Calculated properties

According to PBE+D3, L12 Zr3Al has a volume of 20.2 Å³ per atom. In experiments on it, the volume is 21.18 Å³/atom (diffraction). According to LDA, Na2SrGeS4 (R3c, rhombohedral) has a volume of 21.8 Å³ per atom. In the lab, it shows a volume of 23.15 Å³/atom (296 K, diffraction). According to r2SCANh, monoclinic NaNiO2 has a volume of 9.7 Å³ per atom. When NaNiO2 (C2/m) is measured, the volume is 9.98 Å³/atom (diffraction). According to vdW-DF2, rock-salt LaSe (Fm-3m) has a volume of 31.0 Å³ per atom. In experiments on LaSe (Fm-3m), the volume is 27.65 Å³/atom (diffraction). At the revPBE level, rock-salt TmAs (Fm-3m) shows a volume of 24.1 Å³ per atom. Measurements on TmAs (Fm-3m) find a volume of 23.28 Å³/atom (diffraction). At the LAK level, γ-CsPbI3 (Pnma, orthorhombic) shows a volume of 50.1 Å³ per atom. Experiment gives it a volume of 47.46 Å³/atom (295 K, diffraction). According to vdW-DF2, BaCuSF (P4/nmm) has a volume of 20.9 Å³ per atom. At the PBEsol level, Tl2CeP2S7 (P2_1/c, monoclinic) shows a volume of 25.1 Å³ per atom. Measurements on Tl2CeP2S7 (P21/c) find a volume of 25.06 Å³/atom (175 K, diffraction). According to vdW-DF2, cubic BAs (F-43m) has a volume of 14.8 Å³ per atom. Experimentally, it has a volume of 13.63 Å³/atom (diffraction). According to optB86b-vdW, B19 TiPt (Pmma) has a volume of 15.4 Å³ per atom. In experiments on TiPt (Pm-3m), the volume is 16.26 Å³/atom (diffraction). According to PBE, rock-salt KCl has a volume of 32.4 Å³ per atom. Experimentally, KCl (Fm-3m) has a volume of 30.94 Å³/atom (diffraction). According to r2SCAN+D3, Ga2SnGeS6 (Fdd2, orthorhombic) has a volume of 23.7 Å³ per atom. As measured, it has a volume of 23.79 Å³/atom (298 K, diffraction). According to RPBE, BaMn2P2 (I4/mmm, tetragonal) has a volume of 21.1 Å³ per atom. Experimentally, it has a volume of 21.29 Å³/atom (diffraction). At the r2SCANh level, phenacite (Be2SiO4) shows a volume of 8.7 Å³ per atom. In the lab, it shows a volume of 8.82 Å³/atom (diffraction). According to optB88-vdW, β-UO3 (P21) has a volume of 15.5 Å³ per atom. As measured, UO3 (Pm-3m) has a volume of 18.06 Å³/atom (diffraction). According to optB86b-vdW, CuP2 (P2_1/c, monoclinic) has a volume of 16.1 Å³ per atom. In the lab, it shows a volume of 16.14 Å³/atom (diffraction). According to r2SCANh, SrFe2As2 (I4/mmm, tetragonal) has a volume of 20.5 Å³ per atom. In the lab, it shows a volume of 19.04 Å³/atom (diffraction). According to vdW-DF-cx, orthorhombic LiGaS2 has a volume of 20.1 Å³ per atom. Experimentally, it has a volume of 20.01 Å³/atom (diffraction). At the r2SCAN level, cadmoselite (CdSe) shows a volume of 28.9 Å³ per atom. In the lab, it shows a volume of 28.05 Å³/atom (diffraction). At the r2SCAN level, cubic GaV4S8 shows a volume of 17.6 Å³ per atom. When GaV4S8 (F-43m) is measured, the volume is 17.34 Å³/atom (diffraction). At the revPBE level, distorted inverse spinel LiCuVO4 (remark: it relaxed far from the starting structure) shows a volume of 12.8 Å³ per atom. Experiment gives it a volume of 10.26 Å³/atom (diffraction). According to BEEF-vdW, Laves phase CsBi2 (Fd-3m) has a volume of 41.1 Å³ per atom. At the rVV10 level, K2Ce(PO4)2 (I41/amd) shows a volume of 16.4 Å³ per atom. In experiments on it, the volume is 15.86 Å³/atom (diffraction). According to rev-vdW-DF2, cubic Laves phase YRh2 has a volume of 17.6 Å³ per atom. When it is measured, the volume is 17.56 Å³/atom (diffraction). According to SCAN, SrTa2O6 (Pnma) has a volume of 13.0 Å³ per atom. As measured, it has a volume of 13.12 Å³/atom (diffraction). According to LAK, NaB3O5 (P2_1/c, monoclinic) has a volume of 10.9 Å³ per atom. In experiments on NaB3O5 (P21/c), the volume is 11.12 Å³/atom (diffraction). According to r2SCAN+rVV10, Mo2C (Pbcn) has a volume of 12.3 Å³ per atom. At the HSE06+D3 level, rock-salt RbI (Fm-3m) shows a volume of 46.9 Å³ per atom. In experiments on it, the volume is 49.47 Å³/atom (diffraction). At the LAK level, beta-brass (CuZn) (Pm-3m) shows a volume of 13.2 Å³ per atom. In the lab, CuZn (Pm-3m) shows a volume of 12.77 Å³/atom (diffraction). According to r2SCAN-L, AuCd-type MoPt has a volume of 15.4 Å³ per atom. According to HSEsol, K3Nb2AsSe11 (Cc, monoclinic) has a volume of 27.6 Å³ per atom. As measured, it has a volume of 27.76 Å³/atom (diffraction). At the SCAN level, B1 DyAs shows a volume of 24.1 Å³ per atom. In the lab, it shows a volume of 24.14 Å³/atom (diffraction).